{"compound": "(001)-oriented MgHf₂O₅ surface", "space_group": "Cmcm", "system": "t_film = 5.2 Å", "method": "DFT-PBEsol", "ionization energy [eV]": 5.5}
{"compound": "GeCrTe₃", "system": "isolated sheet", "method": "DFT-HSE06", "electron affinity [eV]": 4.2}
{"compound": "MnP-type zirconium monotelluride", "method": "MACE-MPA-0 (machine-learned potential)", "volume [Å³/atom]": 25, "experiment": "volume = 24.20 Å³/atom (293 K, diffraction)"}
{"compound": "(11-20)-oriented PdNi₂ surface", "space_group": "P-3m1", "system": "t_film = 5.3 Å", "method": "PET-OMat-S (machine-learned potential)", "surface energy [J/m2]": 1.9}
{"compound": "pyrochlore calcium pyrotantalate", "method": "DFT-PBEsol", "volume [Å³/atom]": 13, "experiment": "volume = 12.67 Å³/atom (diffraction)"}
{"compound": "(11-20)-oriented GaAlB₂N₄ surface", "space_group": "P3m1", "system": "t_film = 5.8 Å", "method": "PBE0@PBE", "calculated band gap [eV]": 4.0}
{"compound": "ZrO2", "space_group": "P42/nmc", "system": "(100) surface, 7.2 Å film", "method": "HSE06@PBE", "calculated band gap [eV]": 5.4, "experiment": "bulk ZrO2 (tetragonal, P42/nmc): band gap = 5.8 eV"}
{"compound": "Pd₂AuAgCu₂Sn₂", "space_group": "Pm", "method": "PET-OMAD-S (machine-learned potential)", "volume [Å³/atom]": 16}
{"compound": "lanthanum lutetium oxide (LaLuO₃)", "space_group": "P3m1", "system": "(11-20) surface, t_film = 3.8 Å", "method": "DFT-PBEsol", "electron affinity [eV]": 1.6}
{"compound": "In₃Al₅P₈", "space_group": "Cm", "system": "Sb_P (site 8 of 8), substitution level 1/16", "method": "HSE06@PBE", "calculated widest gap near the Fermi level [eV]": 1.904, "calculated gap between filled and empty levels [eV]": 1.904}
{"compound": "YScCu2", "space_group": "P4/mmm", "method": "DFT (LDA)", "volume [Å³/atom]": 18}
{"compound": "HfGeTi2O8", "space_group": "P3", "method": "PBEsol0", "calculated band gap [eV]": 5.9}
{"compound": "As₄S₃Se₃", "space_group": "Cm", "system": "isolated sheet, 2 ML", "method": "PBE0@PBE", "remark": "doubtful", "ionization energy [eV]": 5.7}
{"compound": "(110)-oriented rutile titanium dioxide surface", "system": "t_film = 6.4 Å", "method": "DFT-PBE", "remark": "doubtful: it includes the strain energy of another functional's geometry", "surface energy [J/m2]": 0.2, "experiment": "TiO2 (rutile, P42/mnm): mean surface energy = 2.2 J/m² (calorimetry)"}
{"compound": "rhodium (Rh)", "space_group": "Fm-3m", "system": "(001) surface, t_film = 17.2 Å", "method": "DFT-PBE", "work function [eV]": 5.1, "experiment": "Rh (fcc, Fm-3m): work function = 4.8 eV (photoelectric)"}
{"compound": "InAlPSb", "space_group": "R3m", "system": "As_P, substitution level 1/7", "method": "DFT-PBEsol", "lattice constant a [Å]": 4.227, "lattice constant c [Å]": 21.11, "mean distance from the doped site to its 4 nearest neighbours [Å]": 2.599, "change in volume per atom [%]": 0.817}
{"compound": "SnGeSi₄", "space_group": "P3m1", "method": "PET-OMat-S (machine-learned potential)", "bulk modulus [GPa]": 69}
{"compound": "CdHgSSe", "space_group": "R3m", "system": "(11-20) surface, 4.2 Å film", "method": "DFT (LDA)", "ionization energy [eV]": 5.7}
{"compound": "Ge3BrI5", "space_group": "P3m1", "system": "neutral I vacancy (site 2 of 5), 36-atom cell", "method": "r²SCAN+rVV10", "net spin moment of the cell [μB]": 1, "largest spin moment on one atom [μB]": 0.210}
{"compound": "(100)-oriented orthorhombic Ag₃Sn surface", "system": "t_film = 7.3 Å", "method": "DFT-PBE", "surface energy [J/m2]": 0.6}
{"compound": "PtNiAl₂", "space_group": "Pmn2₁", "method": "SevenNet-l3i5 (machine-learned potential)", "bulk modulus [GPa]": 148}
{"compound": "Li₆AgZn", "space_group": "R-3m", "method": "DFT-PBEsol", "lowest optical phonon at the zone centre (negative if imaginary) [cm⁻¹]": 69.00}
{"compound": "Ga₄TeSe₃", "space_group": "Cm", "system": "isolated sheet, 2 ML", "method": "DFT (LDA)", "calculated smallest direct gap [eV]": 1.189}
{"compound": "B1 lead selenide", "system": "neutral Se_Pb, Pb-rich limit, 32-atom supercell", "method": "PET-OMat-S (machine-learned potential)", "formation energy [eV]": 3.7}
{"compound": "(11-20)-oriented hexagonal lithium peroxide surface", "space_group": "P6₃/mmc", "system": "t_film = 7.9 Å", "method": "PW91", "ionization energy [eV]": 4.6}
{"compound": "(100)-oriented SnSi₂CGe₂ surface", "space_group": "I-4m2", "system": "t_film = 5.5 Å", "method": "DFT-PBE", "remark": "doubtful", "density of states within about 0.2 eV of the Fermi level [states/eV per atom]": 0.500}
{"compound": "(10-10)-oriented HfZr surface", "space_group": "R-3m", "system": "t_film = 6.4 Å", "method": "vdW-DF-cx", "calculated band gap [eV]": 0.0}
{"compound": "TaSiC2", "space_group": "P3m1", "method": "DFT-PBE", "elastic Debye temperature [K]": 516.0}
{"compound": "rutile HfO2", "space_group": "P42/mnm", "system": "(110) surface, 13.5 Å film", "method": "DFT (LDA)", "mean distance to the nearest neighbour [Å]": 1.992, "distance between the film's outermost nuclei [Å]": 12.96, "shortest distance between two atoms [Å]": 1.926}
{"compound": "(010)-oriented monoclinic gallium(III) sulfide surface", "space_group": "Cc", "system": "t_film = 13.1 Å", "method": "DFT-PBE", "ionization energy [eV]": 6.2}
{"compound": "Y₂TaNbO₈", "space_group": "C2", "system": "neutral Nb_Y (site 1 of 2), 24 atoms/cell", "method": "DFT-PBEsol", "mean outward shift of the defect site's first shell of neighbours [Å]": -0.099, "largest shift of a host atom [Å]": 0.136}
{"compound": "HfMoCN", "space_group": "P3m1", "system": "neutral Vac_N, vs. pure elements, 36 atoms/cell", "method": "PET-OMat-S (machine-learned potential)", "formation energy [eV]": 3.8}